First-principles data

According to DFT-PBE, PbSi4C5 (R3m) (remark: doubtful: the gap is so narrow that the bands may be inverted) has an electron effective mass of 0.43 mₑ.
According to DFT-PBEsol, Nd2ZnTiO6 (No. 123) has a lattice parameter a of 3.844 Å, a c-axis length of 7.878 Å, a crystallographic density D_x of 7.099 g/cc, a ⟨d_NN⟩ of 2.057 Å, a smallest first-neighbour distance of zinc of 1.922 Å and a longest Zn–neighbour distance in the first coordination sphere of 2.040 Å.
At the DFT-PBEsol level, ScAlTe2H2 (No. 25) (at 16 GPa) shows an average DOS within approximately ±0.2 eV of the Fermi level of 0.192 states/eV per atom.
According to rev-vdW-DF2, GeMo2SnTe6 (R3) (-1.5% biaxial strain in the (0001) plane, other dimensions held) has a net spin moment of 0.41 μB per atom.
At the DFT-PBE level, La2TeO6 (No. 148) (remark: doubtful) shows a computed E_g^dir of 4.008 eV. As measured, La2TeO6 (P212121) has an optical gap of 4.3 eV (roughly, at an unstated temperature, from a diffuse-reflectance Tauc plot, on a powder).
According to DFT-r2SCAN, Si3C2Ge (No. 156) (remark: doubtful: it includes the strain energy of another functional's geometry) has a formation energy of 0.08 eV per atom.
According to TPSS, MnPtGa (No. 194) ((0001) plane strained biaxially by -0.8%) has a net spin moment of 1.11 μB per atom. When unstrained MnPtGa (Ni2In type, P63/mmc) is measured, the saturation moment per atom is 0.8767 μB (powder, 4 K, VSM magnetometry).
According to DFT (LDA), Ti2Nb2VN5 (No. 160) (+1.5% (0001) biaxial strain, out-of-plane dimension fixed) has a ⟨d_NN⟩ of 2.114 Å, a smallest first-neighbour distance of vanadium of 2.068 Å and a longest V–neighbour distance in the first coordination sphere of 2.100 Å.
At the MACE-MPA-0 (machine-learned potential) level, Ge2Si (P3m1) shows a volume per atom of 22.5 Å3/atom.
At the DFT-PBEsol level, B3 AlP (ε_[110] = -1.5%, uniaxial) shows a lowest optical phonon frequency at Γ (imaginary shown as negative) of 437.6 cm-1, an average electronic part of the relative permittivity of 8.298 and an orientationally averaged refractive index in the long-wavelength limit of 2.881. As measured, unstrained AlP (zincblende, F-43m) has an electronic permittivity of 7.6 (300 K) and a refractive index of 3 (at 500 nm).
At the DFT-PBE level, 3C-SiC (F-43m) (+2% uniaxial strain along [001], other dimensions held) shows a lowest optical phonon frequency at Γ (imaginary shown as negative) of 757.2 cm-1.
At the DFT-PBE level, Sr2HfSnO6 (No. 83) shows a computed E_gap of 3.62 eV.